DFT results

Calculations on ScAgBr$_4$ [P2/m] with vdW-DF-C09 yield a computed band gap of 1.29 eV.

With PBEsol, we obtain for ordered Ga$_{1.5}$Al$_{0.5}$O$_3$ [Cm] (+3% uniaxial deformation along [001]) a computed band gap of 2.58 eV. Measurements on Ga1.5Al0.5O3 (alloy, monoclinic beta, C2/m) find a band gap of 5.15 eV (film, XPS energy loss onset).

Calculations on InAuO [Cmme] (under an applied pressure of 3 GPa) with PBE+D3(BJ) yield a density of states within about 0.2 eV of the Fermi level of 0.083 states/eV per atom.

Calculations on LaScB2Se6 [R-3] (on the lattice of LaScB2S6) with r2SCAN yield a hole mass (harmonic mean over directions) of 0.453 m_e.

Calculations on CuBiBr$_2$I$_2$ [P2/m] (under an applied pressure of 4.5 GPa) with LDA+U yield a mean electron mass of 0.33 electron masses.

Calculations on LuSc$_3$AlN$_5$ [R3m] with MACE-MPA-0 (machine-learned potential) (remark: without LO-TO splitting) yield a top optical phonon of 670 cm⁻¹.

Calculations on an ultrathin sheet of TiMoSe$_2$Te$_2$ with PBEsol yield a computed band gap of 0.00 eV.

Calculations on alpha-HScO$_2$ [Pnma] with r2SCAN yield a computed band gap of 5.22 eV.